With r²SCAN, we obtain for GaAl4P5 (I-4m2) an E_form of -0.70 eV atom⁻¹.
With LDA, we obtain for SnAuHf (F-43m, cubic) an E_form of -0.25 eV atom⁻¹.
With r2SCAN-L, we obtain for φ-In2Ag (I4/mcm, tetragonal) an average volume per atom of 23.1 Å³ per atom. Measurements on it find a volume of 22.17 Å³/atom (diffraction).
Calculations on HfTaRh2 (P-1) with MS0 yield an E_form of -0.69 eV atom⁻¹.
Calculations on GaIn6P7 (R3m, rhombohedral) with PET-MAD-S 1.6 (machine-learned potential) yield an E_form of -0.38 eV atom⁻¹.
Calculations on MoSiC2 (Pmn21, orthorhombic) with PBEsol yield a theoretical bandgap energy of 0.00 eV.
With r²SCAN, we obtain for CdSe (R3m, rhombohedral) (-2% uniaxial deformation along [1-100]) a wavenumber of the lowest-lying optical phonon at the Brillouin zone centre (negative if imaginary) of 23.56 cm⁻¹.
With rMS-RPBEl, we obtain for phase III KNO3 a theoretical bandgap energy of 3.44 eV.